[r2SCAN] GaBSb2 in R3m, #160, substitutional Ge on the Sb site (GeSb) (next to 1 B and 3 Ga), Ge doping level: 7.14%: DOS near EF (about ±0.4 eV) = 0.101 states/eV per atom
[WC] CdCl2-type NiCl2 in R-3m: highest spin moment of any atom = 1.457 μ_B; vs expt.: ordered moment = 2.11 μB (for Ni)
[LDA] 1T-PtSSe, substitutional Cl on the S site (ClS), Cl doping level: 11.1%: DOS near EF (about ±0.4 eV) = 0.267 states/eV per atom
[r2SCAN] BiRuO3 in R3c: enthalpy of formation = -1.08 eV atom⁻¹
[PBEsol] Sc4AlInN6 in Pm, #6: shear modulus (VRH average) = 138.6 GPa, Hill-averaged Young's modulus = 341.1 GPa, maximum phonon frequency at Γ (simulation cell) = 671.1 cm-1, energy of mixing ΔE_mix (reference states: Sc2InN3 and Sc2AlN3, both in space group P21/m) = 26.03 meV/atom
[PBE+rVV10L] WMoS4 in Cm, sheet, 2 layers (remark: doubtful): conduction band minimum below the vacuum level = 4.11 eV
[r2SCAN+D3(BJ)-ATM] ordered YTa0.5Nb0.5O4 in C2, #5: hole effective mass (harmonic mean over directions) = 1.825 m_0, maximum phonon frequency at Γ (simulation cell) = 820.0 cm-1, energy of mixing ΔE_mix (reference states: YTaO4 and YNbO4, both in space group C2/c) = 0.359 meV/atom
[LDA] HfS2 (hafnium disulphide) in P63/mmc, #194, 2D slab, 4 ML: cleaving energy = 0.21 J/m2
[PBE+D3(BJ)] SnCuO2 in P4mm, sheet, 3 layers (remark: doubtful): DOS near EF (about ±0.2 eV) = 0.321 states/eV per atom
[PBEsol] SrAs2O6 in P-31m, (11-20) surface, 7.4 Å film: computed Eg = 2.53 eV
[PBEsol] ordered In0.5Ga0.5As0.75Sb0.25 in R3m, #160, substitutional Sn on the In site (SnIn) (next to 4 As), 1 of 8 replaced: computed gap between the highest occupied and lowest unoccupied levels = 0.000 eV
[r2SCAN] phenacite-type germanium(IV) nitride (0001), film 4.6 angstroms in thickness: mean nearest-neighbour distance = 1.783 angstrom, z_max − z_min of the slab's atomic positions = 3.801 angstrom, smallest interatomic separation = 1.725 angstrom
[PBEsol] In6AlAs7 in I-4m2, neutral As interstitial, 28-atom cell: greatest distance moved by any host atom = 0.966 angstrom
[HSE06@PBE] ordered LiGa0.5Al0.5O2 (010) in C2/m, #12, film 4.3 angstroms in thickness: computed Eg = 3.68 eV
[HSE06@PBE] Cd3SSe2 (010) in Imm2, #44, film 6.4 angstroms in thickness: computed direct gap Eg,dir = 2.435 eV
[MACE-MPA-0 (machine-learned potential)] TiMo2IrO8 in P2/m, #10: shear modulus (VRH average) = 67.22 GPa, Hill-averaged Young's modulus = 181.7 GPa, maximum phonon frequency at Γ (simulation cell) = 658.5 cm-1
[LDA] ordered In0.5Ga0.5As0.5Sb0.5 (11-20) in R3m, #160, film 6.6 angstroms in thickness (remark: doubtful: it includes the strain energy of another functional's geometry): surface formation energy = 0.57 J/m2
[MACE-MPA-0 (machine-learned potential)] Pb2ZrNbO6 in P4/m, #83: enthalpy of formation = -2.31 eV atom⁻¹
[LAK] In2GaSbAs2 in P3m1, Cd substituting for Ga, 1 in 4 (remark: doubtful: it includes the strain energy of another functional's geometry): substitutional energy = 0.92 eV
[rev-vdW-DF2] ordered W0.5Mo0.5STe in P-6m2, #187, substitutional Se on the S site (SeS), 1 of 8 replaced: unit-cell parameter a = 3.353 angstrom, length of lattice vector c = 13.24 angstrom, ⟨dNN⟩ (dopant site, 3-fold coordination) = 2.575 angstrom, change in average atomic volume = 0.925 %
[PBEsol] Zr5Al2C3 in C2/m, #12, substitutional N on the C site (NC) (site 1 of 2), 1 of 9 replaced: unit-cell parameter a = 5.707 angstrom, length of lattice vector b = 3.294 angstrom, length of lattice vector c = 17.20 angstrom, ⟨dNN⟩ (dopant site, 6-fold coordination) = 2.287 angstrom, change in average atomic volume = -0.712 %
[PET-MAD-S 1.6 (machine-learned potential)] MgHgS2 in P-4m2, neutral Mg interstitial, 32-atom cell, from the pure elements: formation energy E_f = 0.36 eV
[SevenNet-0 (machine-learned potential)] LiBiPb2O6 in R3, #146, substitutional Hf on the Pb site (HfPb) (site 2 of 2), 1 of 6 replaced: substitutional energy = -7.75 eV
[PBE+D3(BJ)] Nb2WMoS8 in Cm: V/N = 17.7 Å³ per atom
[optB88-vdW] orthorhombic germanium monoselenide: V/N = 25.4 Å³ per atom; vs expt.: volume = 22.91 Å³/atom (diffraction)
[SevenNet-l3i5+D3(BJ) (machine-learned potential)] LiScS2 in P3m1, #156, neutral missing Li atom (VLi) (3-fold site), 36-atom supercell, referenced to the pure elements: formation energy E_f = 3.50 eV
[r2SCAN] LaPd2Ge2 in I4/mmm, #139, neutral La on the Pd site (LaPd), 25-atom supercell, referenced to the pure elements: formation energy E_f = 1.53 eV
[PBEsol] ordered In0.75Ga0.25Se0.75Te0.25, 2D slab (remark: doubtful): ionization potential = 5.69 eV
[PBE] TaW3S8, 2D slab: mean nearest-neighbour distance = 2.428 angstrom, thickness between the outermost atoms = 3.126 angstrom, unit-cell parameter a = 6.475 angstrom, mean separation ⟨d⟩ between tantalum and its 6 closest neighbors = 2.457 angstrom, mean separation ⟨d⟩ between tungsten and its 6 closest neighbors = 2.426 angstrom
[WC] Rb3Bi (0001) in P63/mmc, #194, film 11.6 angstroms in thickness: ionization potential = 1.43 eV
[HSE06@PBE] InGaS3 in R32, (10-10) surface, 5.5 Å film: computed direct gap Eg,dir = 3.028 eV; vs expt.: bulk InGaS3 (P61): band gap = 2.73 eV (imaging spectroscopic ellipsometry)
[PBE] KCaCO3F in P-6m2, (11-20) surface, 10.3 Å film: conduction band minimum below the vacuum level = 1.71 eV